DFT results

- NaSbTe2 (P4/mmm, #123): PBE+D3(BJ) volume 29.2 Å³ per atom
- anatase hafnia, under biaxial strain of +0.5% in the (001) plane: GGA-PBEsol volume 13.8 Å³ per atom [observed: unstrained HfO2 (P21/c): volume 11.53 Å³/atom (diffraction)]
- α-quartz SiO2 (P3221): SevenNet-0 (machine-learned potential) volume 13.4 Å³ per atom [observed: volume 12.56 Å³/atom (diffraction)]
- ordered Ta0.4Nb0.6N (P-6m2, #187), under biaxial strain of -2.4% in the (0001) plane: GGA-PBEsol volume 10.2 Å³ per atom
- alpha-Sn (Fd-3m): r²SCAN volume 35.4 Å³ per atom [observed: volume 34.19 Å³/atom (diffraction)]
- ordered In0.5Al0.5P0.75Sb0.25 (Cmm2, #35), ordered variant in P2: GGA-PBEsol volume 24.8 Å³ per atom
- CuAgCl2 (P-4m2), at 3 GPa: PBE+D4 volume 20.6 Å³ per atom
- ordered WGe0.5Si0.5O4 (C2/m, #12): r²SCAN volume 9.8 Å³ per atom
- AuFeF4 (I4/mcm, #140): PBE+U volume 12.5 Å³ per atom
- AuScAg2 (Fm-3m, #225): GGA-PBE volume 18.5 Å³ per atom
- MoTe2 (molybdenum ditelluride) (Pa-3, #205): AM05 volume 24.5 Å³ per atom [observed: MoTe2 (P63/mmc): volume 24.96 Å³/atom (diffraction)]
- ordered Mg0.5Cd0.5S (P3m1, #156), -1% [1-100] uniaxial strain: r²SCAN volume 23.9 Å³ per atom
- ordered Cd0.25Mg0.75S (P3m1, #156): PET-OMat-S+D3(BJ) (machine-learned potential) volume 23.0 Å³ per atom
- CuTaS3 (Pnma, #62), under biaxial strain of +2.4% in the (001) plane: PET-OMat-S+D3(BJ) (machine-learned potential) volume 19.4 Å³ per atom [observed: unstrained CuTaS3 (Pnma): volume 19.80 Å³/atom (diffraction)]
- BaEuNi4P4 (C2/m, #12), under biaxial strain of +1.2% in the (100) plane: GGA-PBEsol volume 16.6 Å³ per atom
- ordered Hf0.5Ti0.5Si0.5Ge0.5 (Pmma, #51): r²SCAN volume 16.8 Å³ per atom